orthorhombic Hf3Zn5 in Cmcm
functional: r2SCAN
mass density: 10.68 g/cm³
energy relative to competing phases: 34 meV atom⁻¹
cohesive energy Ec: 3.57 eV/atom
total density of states (TDOS) at EF: 0.51 per eV per atom

monoclinic Ag2HgSiSeS3 in Cm
functional: r2SCAN
net magnetization: 0.0 Bohr magnetons per atom

cubic RbNa2P in Fm-3m
functional: HSE06
computed energy band gap: 1.7 eV

Sc2Mn3Cu9As7 in P-6
functional: r2SCAN
mass density: 7.06 g/cm³
energy relative to competing phases: 53 meV atom⁻¹
cohesive energy Ec: 3.85 eV/atom
total density of states (TDOS) at EF: 0.08 per eV per atom

(101)-oriented orthorhombic Ba2Rh3Sn5 surface in Ibam
functional: r2SCAN
surface formation energy: 0.8 J/m^2

cubic MnIn4 in Im-3m
functional: r2SCAN
bulk modulus: 53 GPa

Sc2SnSb in R-3m
functional: r2SCAN
heat of formation: -0.8 eV/atom

tetragonal ErCr4Al8 in I4/mmm
functional: PBEsol
mass density: 4.98 g/cm³
energy relative to competing phases: 16 meV atom⁻¹
total density of states (TDOS) at EF: 0.65 per eV per atom

antiperovskite Ca3AuN
functional: the RPA on formation and cohesion (on r2SCAN's orbitals)
cohesive energy in the random-phase approximation: 3.27 eV/atom
ΔEf^RPA: -0.727 eV/atom

La4CoO8 in Cmmm
functional: spin-polarised G0W0@HSE06 (with r2SCAN+U's spin-orbit coupling added)
exchange splitting of the conduction band minimum from G0W0 on top of HSE06 including spin-orbit coupling: 0.44 eV
HSE06+G0W0 band gap with spin-orbit coupling: 2.77 eV
energy of the lowest unoccupied d state above the CBM (G0W0 on HSE06, with SOC): 0.00 eV

rock-salt calcium monotelluride in Fm-3m
functional: r2SCAN+rVV10
bulk modulus: 42 GPa
measured: bulk modulus 41.8 GPa (rocksalt)

(114)-oriented tetragonal TaIr2Zn surface in I4/mmm
functional: r2SCAN
surface formation energy: 2.6 J/m^2

trigonal Tl2BaTe2 in P-3m1
functional: r2SCAN+rVV10
net magnetization: 0.0 Bohr magnetons per atom

orthorhombic Fe13Ga3 in Amm2
functional: r2SCAN
remark: not an altermagnet
current spin polarization P (maximized over direction): 0.00 %
maximal altermagnetic spin-splitting energy: 0.00 eV
mean altermagnetic band splitting: 0.000 eV

hexagonal MnFeAl in P63/mmc, j: 0.52, double counting: fixed, bands: r2scan, kelvin: 600
functional: r2SCAN+DMFT at 600 K with J = 0.52 eV and a fixed double counting, paramagnetic
band gap of the paramagnetic state from DMFT: 0.0 eV
largest long-lived local moment along one axis in paramagnetic DMFT: 1.94 μB
maximum root-mean-square z component of the instantaneous local moment in DMFT: 2.56 μB

cryolite (trisodium hexafluoroaluminate)
functional: r2SCAN+rVV10
atomic volume: 11 Å^3/atom
measured: volume 11.72 Å³/atom (diffraction)

tetragonal Ti3MoRh in I4mm
functional: r2SCAN
net magnetization: 0.0 Bohr magnetons per atom

tetragonal Zr4IrGa in I422
functional: r2SCAN
atomic volume: 20 Å^3/atom

Nb2Mn9Ge8 in Pnma
functional: r2SCAN
bulk modulus: 104 GPa

orthorhombic BaRh5P3 in Cmcm
functional: r2SCAN+DMFT at 600 K with a fixed double counting
DMFT magnetic-ion character of the band-edge states (lesser of the two edge values, 0 if there is no gap or a broad band defines it): 0.00 %

(010)-oriented orthorhombic La2Co2Rh3B4 surface in Fmmm
functional: r2SCAN
surface formation energy: 1.7 J/m^2

trigonal discandium carbide in P-3m1, compare: elements
functional: BEEF-vdW
formation energy calculated with the BEEF-vdW functional: -0.430 eV/atom
BEEF-vdW ensemble spread in E_form: 0.159 eV/atom

(210)-oriented orthorhombic NdTiBi3 surface in Pbcm
functional: r2SCAN+rVV10
work function φ: 3.8 eV

(041)-oriented orthorhombic TbAgGa2 surface in Cmcm
functional: r2SCAN
work function φ: 3.9 eV